First-principles data

[HSE06 hybrid DFT] Sc2Cm4O9 [C2/m]: calculated energy gap = 4.4 eV
[r2SCAN+rVV10] Ac₂O₃ [P-3m1]: V/N = 18 Å^3/atom [expt.: volume = 18.16 Å³/atom (diffraction)]
[r2SCAN meta-GGA] Sr₂LaAl₂NbO₉ [P-3m1]: crystal density = 5.82 g/cm^3, decomposition energy (negative if stable) = 22 meV atom⁻¹, cohesive energy per atom = 6.49 eV atom⁻¹
[r2SCAN meta-GGA] Yb₃Ag₄ [R-3]: V/N = 23 Å^3/atom
[r2SCAN meta-GGA] CoMn₄O₄(PO₄) [I-4m2]: V/N = 11 Å^3/atom
[DFT (PBE)] HfVF6 [Fm-3m]: compression modulus = 76 GPa
[DFT (PBE)] MoAl [Pm-3m]: calculated energy gap = 0.0 eV
[r2SCAN+rVV10] RbCl [Pm-3m]: V/N = 29 Å^3/atom [expt.: RbCl (Fm-3m): volume = 35.63 Å³/atom (diffraction)]
[r2SCAN+U] Rb₃Na₂Ni₂F₁₂ [Cm]: E_f = -2.5 eV atom⁻¹
[DFT (PBE)] AlAsO₄ [Cmmm]: magnetization M = 0.0 Bohr magnetons per atom
[HSE06, on r2SCAN's cells] Cs2ScInF6 [Fm-3m]: rate of change of the HSE06 band gap with pressure = -94.6 meV per GPa, HSE06 band gap volume deformation potential = 3.59 eV
[r2SCAN meta-GGA] CaNi [Pm-3m]: crystal density = 4.14 g/cm^3, cohesive energy per atom = 3.25 eV atom⁻¹, D(EF) = 0.37 per eV per atom